Calculated properties

Calculations on Na3Ag2 [P4/mmm] with PBEsol yield a mean atomic volume of 24.0 Å³/atom.

With PBE, we obtain for Sr6SiGeO2 [Pmma] (under biaxial strain of +2.4% in the (001) plane) a mean atomic volume of 27.2 Å³/atom.

With SCAN, we obtain for NaH [Fm-3m] a mean atomic volume of 13.6 Å³/atom. Experimentally, NaH (Fm-3m) has a volume of 14.53 Å³/atom (diffraction).

Calculations on ordered Si0.5Ge0.5 [R3] with GFN1-xTB (tight binding) yield a mean atomic volume of 23.1 Å³/atom.

Calculations on Mn2Fe2CoNi3 [P4mm] with MEAM (force field) yield a mean atomic volume of 11.5 Å³/atom.

With PET-OMat-S (machine-learned potential), we obtain for ordered In0.375Al0.625Sb [Cm] a mean atomic volume of 32.4 Å³/atom.

With PET-OMat-S (machine-learned potential), we obtain for Mg3PtSe2Te2 [Pmmm] a mean atomic volume of 23.2 Å³/atom.

Calculations on Ca3LaPb8 [P-4m2] with r2SCAN yield a mean atomic volume of 33.7 Å³/atom.

Calculations on CsCdI2Br [Pmmm] (uniaxial [010] strain of +2.4%) with PBEsol yield a mean atomic volume of 38.1 Å³/atom.

Calculations on Ru9Rh [P-6m2] (under biaxial strain of -1% in the (0001) plane) with PBEsol yield a mean atomic volume of 13.1 Å³/atom.

Calculations on ordered IrGe0.5Si0.5 [P21] (under biaxial strain of -0.75% in the (001) plane) with PBE yield a mean atomic volume of 14.1 Å³/atom.

With PBEsol, we obtain for ordered Mg0.5Zn0.5O [P4/mmm] a mean atomic volume of 9.5 Å³/atom.

With PBEsol, we obtain for CoCuGaSb [Pmc21] (under biaxial strain of +1% in the (001) plane) a mean atomic volume of 15.3 Å³/atom.

Calculations on W8CoCuSi2 [P422] with PBEsol yield a mean atomic volume of 14.2 Å³/atom.

With PBE+D3(BJ), we obtain for TiMoSe2Te2 [Pm] (at 0.5 GPa) a mean atomic volume of 22.2 Å³/atom.

With PBE, we obtain for Ti3Co2NiSi3 [Amm2] a mean atomic volume of 13.1 Å³/atom.

With PET-OMat-S (machine-learned potential), we obtain for LaYRh6Sn4 [P6/mmm] a mean atomic volume of 20.1 Å³/atom.

Calculations on CdHgZnTe3 [P3m1] with PBE yield a mean atomic volume of 34.2 Å³/atom.

Calculations on wadsleyite (Mg2SiO4) [Imma] (uniaxial [001] strain of +1%) with PBEsol yield a mean atomic volume of 9.7 Å³/atom. Measurements on unstrained Mg2SiO4 (Imma) find a volume of 9.61 Å³/atom (diffraction).

With MACE-MPA-0 (machine-learned potential), we obtain for Cu4ICl3 [P-43m] (-3% biaxial strain in the (111) plane) a mean atomic volume of 21.4 Å³/atom.

With GFN1-xTB (tight binding), we obtain for ordered Hf0.25Ti0.75N [R-3m] (uniaxial [0001] strain of -1%) a mean atomic volume of 9.4 Å³/atom.

Calculations on YSc2In2N5 [R-3m] with PBE yield a mean atomic volume of 12.9 Å³/atom.

With PBE+SOC, we obtain for TlCl [Fm-3m] a mean atomic volume of 34.5 Å³/atom. As measured, TlCl (Pm-3m) has a volume of 29.68 Å³/atom (diffraction).

Calculations on MgNiFe4O8 [R3m] with PBEsol (remark: not the ground state; doubtful: the cell isn't fully relaxed) yield a mean atomic volume of 9.5 Å³/atom.

Calculations on TiBiFe2O6 [R3] (uniaxial [1-100] strain of +2.4%) with PET-OMat-S (machine-learned potential) (remark: not the ground state) yield a mean atomic volume of 12.2 Å³/atom.

Calculations on ordered Hf0.4Zr0.6O2 [I4/mmm] with PET-OMAD-S (machine-learned potential) yield a mean atomic volume of 10.7 Å³/atom.

With MACE-MPA-0 (machine-learned potential), we obtain for ZrSnO4 [Cmmm] a mean atomic volume of 13.0 Å³/atom.

With PBE, we obtain for ordered Ge0.5Si0.5O2 [Cmmm] (uniaxial [010] strain of +2%) a mean atomic volume of 9.0 Å³/atom.

Calculations on ordered Hg0.5Mg0.5S [P3m1] (uniaxial [0001] strain of -2%) with PBE yield a mean atomic volume of 24.8 Å³/atom.

With PBE, we obtain for Mg3SSeTe [P3m1] (-0.5% uniaxial strain along [11-20]) a mean atomic volume of 27.8 Å³/atom.

Calculations on Zr2V3W4Mo [Cmm2] with MACE-MPA-0 (machine-learned potential) yield a mean atomic volume of 16.4 Å³/atom.

With SevenNet-0 (machine-learned potential), we obtain for MgPb [P4/mmm] (remark: doubtful: it relaxed to a cell whose proportions differ from the given one's by over 8%) a mean atomic volume of 26.6 Å³/atom.